{"formula": "LiBGeS4", "sg": "I-4", "xc": "LDA", "direction-averaged hole mass m_h (harmonic mean) [mₑ]": 1.234}
{"formula": "Mg2SiO4 (magnesium orthosilicate)", "sg": "Fd-3m", "case": "+0.8% biaxial strain in the (001) plane", "xc": "PBE", "computed smallest valence-to-conduction band gap at the same k-point [eV]": 4.975, "experiment": "unstrained Mg2SiO4 (forsterite, Pnma): band gap = 8.8 eV (298 K, approximate value)"}
{"formula": "Pt2Si", "sg": "I4/mmm", "case": "+1% biaxial strain in the (001) plane", "xc": "MACE-MPA-0 (machine-learned potential)", "mean atomic volume [Å^3/atom]": 15.7, "experiment": "unstrained Pt2Si (I4/mmm): volume = 15.49 Å³/atom (diffraction)"}
{"formula": "hcp titanium", "xc": "PET-OMAD-S (machine-learned potential)", "remark": "without LO-TO splitting", "maximum zone-center phonon frequency (no LO-TO splitting) [1/cm]": 228}